Simulation summary

* LiAgSO4 (I-4): GGA-PBEsol lowest optical-branch frequency at the BZ center (negative for an imaginary mode) 85.28 cm-1, average ε_∞ 2.670, zero-frequency electronic refractive index (directional average) 1.634, double refraction (n_e − n_o) 0.018
* RuCo2Ni2RhAl6 (Pmm2, #25): PBEsol+DMFT maximum dynamically screened moment of a d shell in the paramagnetic state 0.314 μ_B, largest instantaneous d-shell moment m_inst 1.348 μ_B, quasiparticle mass enhancement 1.385
* RbC2O2 (P-1), N substituting for C, 1 in 12: r²SCAN net spin magnetic moment per cell 1 μ_B, maximum spin magnetic moment on a single atom 0.251 μ_B
* LaNiGa (P6_3/mmc, #194): HSE calculated band gap 0.00 eV
* CuGaSiSe4 (I-4, #82), neutral vacancy on the silicon sublattice, 35-atom cell, chemical potentials of the pure elements: r²SCAN formation energy E_f 2.71 eV
* Ti2NbSb (P4/mmm, #123): HSE V/N 17.9 Å3/atom
* Ag4Co3IrTe8 (R-3m): HSE (remark: doubtful) calculated band gap 0.20 eV
* Ta3Zn2N (P4_132, #213): GGA-PBEsol V/N 13.8 Å3/atom
* Sr2Ca2SiGe (Imma, #74): GGA-PBEsol polycrystalline shear wave velocity 2.488 km/s, Debye temperature (elastic) 263.6 K
* NbRh2Zn (I4/mmm, #139): GGA-PBEsol formation energy from the elements -0.53 eV atom⁻¹
* Mg2Rh (Cmcm, #63): r²SCAN+rVV10 (remark: doubtful: it includes the strain energy of another functional's geometry) formation energy from the elements -0.39 eV atom⁻¹
* Ca5MnP4 (Cm, #8): r²SCAN (remark: not the ground state) lattice parameter a 16.53 Å, cell parameter along the b axis 4.092 Å, c lattice constant 7.185 Å
* Y2Pt6Al, film with its surfaces parallel to the (001) planes, approximately 12 Å thick, indexed in the ordered unit cell, with Pd on the outermost Pt sites: HSE DOS within ~0.2 eV of E_F 0.284 states/eV per atom
* HfVGa, film with its surfaces parallel to the (100) planes, approximately 9 Å thick, indexed in the ordered unit cell, with In on the outermost Ga sites: optB86b-vdW electron work function 4.23 eV
* Ba3SrPt3 (R-3): GGA-PBEsol DOS within ~0.4 eV of E_F 0.484 states/eV per atom, G_H 14.68 GPa, Hill-averaged Young's modulus 38.67 GPa, second-order elastic constant C11 52.43 GPa, second-order elastic constant C12 20.52 GPa, second-order elastic constant C13 28.19 GPa
* In7AlP7As (Pm, #6), neutral vacancy on the phosphorus sublattice (site 3 of 7), 32-atom cell, chemical potentials of the pure elements: LDA (remark: doubtful: it includes the strain energy of another functional's geometry) formation energy E_f 2.69 eV
* Hf3VC2As2 (P3m1, #156), neutral hydrogen interstitial, 32-atom simulation cell: GGA-PBEsol DOS within ~0.4 eV of E_F 0.384 states/eV per atom
* wurtz-kesterite Li2ZnGeSe4, nickel atom occupying a lithium lattice site (site 1 of 2), on 1 of 8 sublattice sites: DD-r²SCANH calculated largest energy gap near the Fermi level 2.114 eV, calculated E_gap (HOMO-LUMO) 2.114 eV, net spin magnetic moment per cell 1 μ_B, maximum spin magnetic moment on a single atom 0.993 μ_B [expt.: undoped Li2ZnGeSe4 (Pc): band gap 2.5 eV (powder, diffuse reflectance)]
* K2LiInAs2(110) surface (Cmce, #64), d_slab = 14.8 Å: HSE12s VBM depth below vacuum 3.87 eV
* Li2TaO3 (C2/m, #12), neutral vacancy on the tantalum sublattice, 36-atom simulation cell: HSE calculated largest energy gap near the Fermi level 4.803 eV, calculated E_gap (HOMO-LUMO) 0.000 eV
* V3Mo2Rh (P4/mmm), (101) surface, 8.6 Å film: r²SCAN mean nearest-neighbour (NN) spacing 2.504 Å, separation of the film's two opposite outermost atomic planes 7.295 Å, shortest nearest-neighbor distance 2.388 Å
* HfTaS2Te2 (P3m1, #156): LDA DOS within ~0.4 eV of E_F 0.438 states/eV per atom
* BaLaPd2P2 (C2/m): GGA-PBEsol V/N 21.9 Å3/atom
* Nb2VWC3 (R3m), neutral W-on-V antisite, 28-atom cell, from the pure elements: r²SCAN+SOC (remark: doubtful: it includes the strain energy of another functional's geometry) formation energy E_f 0.70 eV
* Sr2AuAl7 (P4mm, #99): optB88-vdW DOS within ~0.4 eV of E_F 0.293 states/eV per atom
* Ge3Sb2SeTe5 (Cm, #8), neutral copper interstitial, 33-atom cell, chemical potentials of the pure elements: optB88-vdW (remark: doubtful: it includes the strain energy of another functional's geometry) formation energy E_f 1.22 eV
* RhAl8(101) surface (I4/mmm, #139), d_slab = 10.7 Å: SevenNet-l3i5 (machine-learned potential) E_surf 0.68 J/m²
* Hf3Mn2Pd(110) surface (P4/mmm, #123), d_slab = 9.0 Å: r²SCAN DOS within ~0.2 eV of E_F 0.714 states/eV per atom, DOS spin polarization near E_F -10.50 %
* Ni2Si (Pmmn), (010) surface, 3.8 Å film: rev-vdW-DF2 electron work function 5.14 eV [expt.: Ni2Si (Pnma): work function 4.94 eV]
* HfTiAg2 (P4mm, #99): GGA-PBEsol (remark: without LO-TO splitting) top zone-centre optical mode 249 cm-1
* Mg3La4Ge(110) surface (P4/mmm, #123), d_slab = 8.3 Å: r²SCAN E_surf 0.81 J/m²
* InAl4AsSb4(11-20) surface (R3m, #160), d_slab = 4.3 Å: r²SCAN E_surf 0.47 J/m²